DFT results

formula  symmetry  system  measured  theory  remark  result
Mg3FeF8  Cmmm  shear strain of +1.8% between the [010] and [100] directions  -  PBEsol  -  largest spin moment on one atom 3.555 μB; energy relative to the unstrained cell 0.181 meV/atom; shear stress 0.322 GPa
BaFe2Si2O8  P-3c1  -  -  PBE+U  -  largest spin moment on one atom 4.270 μB
Ba2LaRuO6  P-1  -  ordered moment 1.96 μB (powder, for Ru, neutron diffraction)  PBEsol  -  largest spin moment on one atom 1.498 μB
Cs3NiCl5  I4/mcm  -  -  PBE  -  largest spin moment on one atom 1.480 μB
cuprous chromite (CuCrO2)  C2/m  at 10 GPa  CuCrO2 (R-3m) at ambient pressure: ordered moment 2.8 μB (single crystal, for Cr, 5 K, neutron diffraction)  PBEsol  -  largest spin moment on one atom 2.531 μB
ordered Mg0.5Zn0.5Fe5O8  Cm  -  -  r2SCAN  -  largest spin moment on one atom 4.080 μB
W2Co3P  P63/mmc  -  -  PBE  -  largest spin moment on one atom 0.000 μB
RbVCl3  P6_3/mmc  -  ordered moment 2.31 μB (for V, neutron diffraction)  PBEsol  -  largest spin moment on one atom 2.491 μB
In2CoF4  I4/mmm  -  -  HSE06  -  largest spin moment on one atom 2.641 μB
MnNiTi2O6  R3  -  -  PBEsol  -  largest spin moment on one atom 4.018 μB
manganese phosphorus trisulfide (MnPS3)  -  2D slab  -  HSEsol  not the ground state  largest spin moment on one atom 4.440 μB
Sn2FeNbO6  Pmm2  under uniaxial strain of +0.8% in the [010] direction  -  rev-vdW-DF2  -  largest spin moment on one atom 3.881 μB; energy relative to the unstrained cell 0.281 meV/atom; uniaxial stress, positive in tension 0.841 GPa
Ba4CrO6  R-3c  -  -  PBE+U  -  largest spin moment on one atom 2.190 μB
Li2CuW2O8  P-1  +3% [100] uniaxial strain, lateral dimensions fixed  unstrained Li2CuW2O8 (P-1): ordered moment 0.65 μB (for Cu, 1.5 K, neutron powder diffraction)  revPBE  -  largest spin moment on one atom 0.566 μB
Ti3VO8  Cmmm  -  -  WC  -  largest spin moment on one atom 0.739 μB
Rb2Fe2As2O7  Imm2  -  -  r2SCAN  -  largest spin moment on one atom 3.950 μB
CoZnTe2  P-4m2  -  -  PBEsol  -  largest spin moment on one atom 1.587 μB
manganese selenide (MnSe)  P6_3/mmc  -  -  PBE  -  largest spin moment on one atom 3.938 μB
RbFeZr2O6  Amm2  -  -  PBE  not the ground state  largest spin moment on one atom 4.086 μB
Na8Fe5O10  Cm  -  -  PBE+U  -  largest spin moment on one atom 3.720 μB
Be2V2GeO7  P-42_1m  -  -  r2SCAN  -  largest spin moment on one atom 1.820 μB
vanadium(III) oxychloride (VOCl)  Pmmn  ε_biax = -1.6% in the (001) plane  unstrained VOCl (orthorhombic, Pmmn): ordered moment 1.48 μB (for V, 4 K)  LAK  -  largest spin moment on one atom 1.862 μB
Ti3Fe5P4  Pm  -  -  PBE  -  largest spin moment on one atom 0.010 μB
Rb2MnTe2  Ibam  -  -  PBEsol  -  largest spin moment on one atom 4.068 μB
rhombohedral iron(III) fluoride  -  -  ordered moment 4.45 μB (rhombohedral, for Fe, neutron diffraction)  PBE  not the ground state  largest spin moment on one atom 4.234 μB
MnFeSSe  -  2D slab, uniaxially strained in-plane by +2.4%, normal to a shortest lattice vector, remaining dimensions unchanged  -  HSEsol  doubtful  largest spin moment on one atom 3.912 μB
SbFeO2F2  C2/c  -  -  LAK  -  largest spin moment on one atom 4.206 μB
ordered Sr0.5Ca0.5MnO3  Fm-3m  same cell size and shape as SrCaTi2O6  -  PBE  -  largest spin moment on one atom 2.565 μB
silver chromium disulfide (AgCrS2)  C2/m  ε_biax = -2.4% in the (001) plane  AgCrS2 (R3m): ordered moment 2.66 μB (for Cr, at 1.5 K, by neutron diffraction, on a powder)  AM05  -  largest spin moment on one atom 2.491 μB
Ag2GaVTe4  I-4  under uniaxial strain of +2% in the [001] direction  -  LDA  -  largest spin moment on one atom 1.789 μB; energy relative to the unstrained cell 0.882 meV/atom; uniaxial stress, positive in tension 0.510 GPa
Ag4MnO3  Ama2  -  -  r2SCAN  -  largest spin moment on one atom 4.350 μB
ordered Cd0.5Zn0.5MnS2  Pm  -  -  HSE06  not the ground state  largest spin moment on one atom 4.497 μB